1. LaYSc2Au4Ga4 (space group C2/m): r²SCAN lattice parameter a 16.17 angstrom, unit-cell edge length b 4.445 angstrom, lattice constant c 7.723 angstrom, density 9.424 g/cm^3, mean nearest-neighbour (NN) spacing 2.745 angstrom, angle β between the conventional lattice vectors a and c 118.5 degrees
2. Ca$_{2}$MgPd$_{2}$ (space group Immm), biaxially strained by +2.4% in the (001) plane: r²SCAN lattice parameter a 4.413 angstrom, unit-cell edge length b 6.046 angstrom, lattice constant c 8.709 angstrom, density 4.534 g/cm^3, mean nearest-neighbour (NN) spacing 2.863 angstrom, shortest center-to-vertex distance in the Ca coordination polyhedron 3.066 angstrom
3. Cd2HgSeTe2 (space group C2): r²SCAN lattice parameter a 7.680 angstrom, unit-cell edge length b 4.498 angstrom, lattice constant c 10.34 angstrom, density 7.079 g/cm^3, mean nearest-neighbour (NN) spacing 2.691 angstrom, angle β between the conventional lattice vectors a and c 94.02 degrees
4. NaFeS3 (space group R-3), +1% biaxial strain in the (0001) plane: r²SCAN lattice parameter a 6.017 angstrom, lattice constant c 18.47 angstrom, density 3.011 g/cm^3, mean nearest-neighbour (NN) spacing 2.351 angstrom, shortest center-to-vertex distance in the Na coordination polyhedron 2.892 angstrom, maximum distance from Na to its first-shell neighbors 3.392 angstrom
5. BaPdCuSi (space group R3m): r²SCAN lattice parameter a 4.258 angstrom, lattice constant c 16.93 angstrom, density 6.286 g/cm^3, mean nearest-neighbour (NN) spacing 2.663 angstrom
6. SrIrGe2 (space group R-3m): GGA-PBEsol lattice parameter a 4.172 angstrom, lattice constant c 16.43 angstrom, density 8.548 g/cm^3, mean nearest-neighbour (NN) spacing 2.675 angstrom
7. CaZr$_{2}$Ir$_{2}$ (space group I4/mmm), biaxially strained by -1.5% in the (001) plane: r²SCAN lattice parameter a 4.442 angstrom, lattice constant c 11.20 angstrom, density 9.127 g/cm^3, mean nearest-neighbour (NN) spacing 2.782 angstrom, shortest center-to-vertex distance in the Ca coordination polyhedron 3.394 angstrom, maximum distance from Ca to its first-shell neighbors 3.573 angstrom
8. MgZrN$_{2}$ (space group R-3m): r²SCAN lattice parameter a 3.213 angstrom, lattice constant c 15.38 angstrom, density 5.198 g/cm^3, mean nearest-neighbour (NN) spacing 2.239 angstrom
9. Ca$_{2}$YS$_{3}$ (space group P-3m1): r²SCAN lattice parameter a 3.961 angstrom, lattice constant c 9.812 angstrom, density 3.303 g/cm^3, mean nearest-neighbour (NN) spacing 2.801 angstrom, shortest center-to-vertex distance in the S coordination polyhedron 2.787 angstrom, maximum distance from S to its first-shell neighbors 2.834 angstrom
10. TaW$_{4}$ (space group R-3m), biaxially strained by +1% in the (11-20) plane: r²SCAN lattice parameter a 4.535 angstrom, lattice constant c 13.96 angstrom, density 18.53 g/cm^3, mean nearest-neighbour (NN) spacing 2.745 angstrom, shortest center-to-vertex distance in the Ta coordination polyhedron 2.762 angstrom, maximum distance from Ta to its first-shell neighbors 2.819 angstrom
11. CdAlBiTe (space group R3m): r²SCAN lattice parameter a 4.545 angstrom, lattice constant c 22.49 angstrom, density 5.892 g/cm^3, mean nearest-neighbour (NN) spacing 2.734 angstrom
12. LiO (space group P42/mnm): HSE lattice parameter a 4.772 angstrom, lattice constant c 3.411 angstrom, density 1.962 g/cm^3, mean nearest-neighbour (NN) spacing 1.699 angstrom, shortest center-to-vertex distance in the O coordination polyhedron 1.489 angstrom, maximum distance from O to its first-shell neighbors 1.489 angstrom; vs measured: LiO (P63/mmc): density 2.26 g/cm³
13. Ti$_{2}$TaW$_{5}$ (space group C2/m), biaxially strained by +4.5% in the (001) plane: r²SCAN lattice parameter a 5.775 angstrom, unit-cell edge length b 9.392 angstrom, lattice constant c 5.345 angstrom, density 14.73 g/cm^3, mean nearest-neighbour (NN) spacing 2.670 angstrom, shortest center-to-vertex distance in the Ta coordination polyhedron 2.673 angstrom
14. Hf$_{2}$SnS$_{3}$Te$_{3}$ (space group P3m1): r²SCAN+rVV10 lattice parameter a 3.812 angstrom, lattice constant c 19.15 angstrom, density 6.580 g/cm^3, mean nearest-neighbour (NN) spacing 2.717 angstrom
15. Mn3Co4Si (space group I4/mmm): r²SCAN lattice parameter a 3.979 angstrom, lattice constant c 11.30 angstrom, density 7.959 g/cm^3, mean nearest-neighbour (NN) spacing 2.428 angstrom
16. MoI$_{6}$ (space group R-3), external pressure of 8 GPa: r²SCAN+rVV10 lattice parameter a 6.346 angstrom, lattice constant c 17.36 angstrom, density 7.053 g/cm^3, mean nearest-neighbour (NN) spacing 2.638 angstrom, average distance from the I site to the atoms in its nearest-neighbour shell 2.638 angstrom
17. CaLa$_{2}$Zn (space group P4/mmm): r²SCAN lattice parameter a 3.867 angstrom, lattice constant c 9.093 angstrom, density 4.681 g/cm^3, mean nearest-neighbour (NN) spacing 3.366 angstrom, shortest center-to-vertex distance in the Zn coordination polyhedron 3.199 angstrom, maximum distance from Zn to its first-shell neighbors 3.199 angstrom
18. Be$_{2}$ZnCdSe$_{4}$ (space group Pc): HSE lattice parameter a 6.403 angstrom, unit-cell edge length b 6.696 angstrom, lattice constant c 10.12 angstrom, density 5.055 g/cm^3, mean nearest-neighbour (NN) spacing 2.313 angstrom, angle β between the conventional lattice vectors a and c 129.2 degrees
19. As$_{2}$Se$_{3}$ (space group C2/m), [100] axis strained uniaxially by +1.5%: r²SCAN+D3(BJ) lattice parameter a 13.84 angstrom, unit-cell edge length b 3.730 angstrom, lattice constant c 9.452 angstrom, density 5.285 g/cm^3, mean nearest-neighbour (NN) spacing 2.481 angstrom, shortest center-to-vertex distance in the As coordination polyhedron 2.418 angstrom; vs measured: As2Se3 (C2/m): a = 13.37, b = 3.73, c = 9.31 Å (powder, diffraction, on the paper's own axes); unstrained As2Se3 (amorphous): density 4.62 g/cm³ (290 K)
20. AgZn3InS5 (space group P1), at 2 GPa: r²SCAN lattice parameter a 6.381 angstrom, unit-cell edge length b 6.723 angstrom, lattice constant c 10.29 angstrom, density 4.606 g/cm^3, mean nearest-neighbour (NN) spacing 2.339 angstrom, shortest center-to-vertex distance in the In coordination polyhedron 2.441 angstrom
21. ScAl$_{3}$N$_{4}$ (space group Amm2), biaxially strained by +2% in the (010) plane: r²SCAN lattice parameter a 3.237 angstrom, unit-cell edge length b 6.311 angstrom, lattice constant c 9.193 angstrom, density 3.217 g/cm^3, mean nearest-neighbour (NN) spacing 1.926 angstrom, shortest center-to-vertex distance in the Sc coordination polyhedron 2.045 angstrom
22. LaLuZrGa$_{2}$ (space group I-4m2), external pressure of 4 GPa: r²SCAN lattice parameter a 4.387 angstrom, lattice constant c 12.27 angstrom, density 7.657 g/cm^3, mean nearest-neighbour (NN) spacing 2.797 angstrom, shortest center-to-vertex distance in the Lu coordination polyhedron 2.861 angstrom, maximum distance from Lu to its first-shell neighbors 3.102 angstrom
23. Ir2CoNi (space group C2/m), +0.75% uniaxial strain along [100]: r²SCAN lattice parameter a 8.587 angstrom, unit-cell edge length b 2.645 angstrom, lattice constant c 4.605 angstrom, density 16.21 g/cm^3, mean nearest-neighbour (NN) spacing 2.597 angstrom, shortest center-to-vertex distance in the Ir coordination polyhedron 2.597 angstrom
24. MgZnGeS$_{4}$ (space group I-4): r²SCAN lattice parameter a 5.407 angstrom, lattice constant c 10.44 angstrom, density 3.163 g/cm^3, mean nearest-neighbour (NN) spacing 2.278 angstrom, shortest center-to-vertex distance in the Zn coordination polyhedron 2.336 angstrom, maximum distance from Zn to its first-shell neighbors 2.336 angstrom